Ni4Co2AuIn3 (Pm); PBEsol; volume 15.1 Å³ per atom
MoPtGa (Cmmm); r²SCAN+SOC; volume 15.2 Å³ per atom
NbPdSi (Pnma); r²SCAN+D3(BJ)+SOC; volume 14.8 Å³ per atom
SnS2 (R-3m), +2.4% uniaxial strain along [1-100]; r²SCAN+D3(BJ); volume 23.4 Å³ per atom
Ta2Pt2S6TeSe (Cm); PBEsol; volume 19.7 Å³ per atom
ordered Sn0.3125Ge0.25Si0.4375 (Pm); PBEsol; volume 24.8 Å³ per atom
Au4In3Sb3 (P3m1), +2% biaxial strain in the (0001) plane; PBEsol; volume 24.0 Å³ per atom
In3AlSbP2As (Ima2), +2% biaxial strain in the (001) plane; r2SCAN; volume 27.6 Å³ per atom
MnCo2Tl3 (P4/mmm); HSE06 (remark: doubtful); volume 20.8 Å³ per atom
Ca5Au4Mg (P4/mmm), +1.2% uniaxial strain along [001]; SOGGA; volume 24.1 Å³ per atom
W3ZrS7Te (P3m1); GFN1-xTB (tight binding) (remark: doubtful: it relaxed to a cell whose proportions differ from the given one's by over 8%); volume 18.3 Å³ per atom
ZnTe (P6_3/mmc), at 2 GPa; PBEsol; volume 26.8 Å³ per atom; vs lab value: ZnTe (F-43m) at ambient pressure: volume 28.08 Å³/atom (diffraction)
LuFeNS (P4/mmm); OFR2 (remark: not the ground state); volume 14.2 Å³ per atom
PbZnSn2SeS3 (Cm); PET-OMat-S (machine-learned potential) (remark: doubtful: it relaxed to a cell whose proportions differ from the given one's by over 8%); volume 27.2 Å³ per atom
In5GaP3Sb3 (P3m1), +1.2% uniaxial strain along [0001]; SG4; volume 28.9 Å³ per atom
RhNi5Cu4 (P4/mmm); SOGGA; volume 11.0 Å³ per atom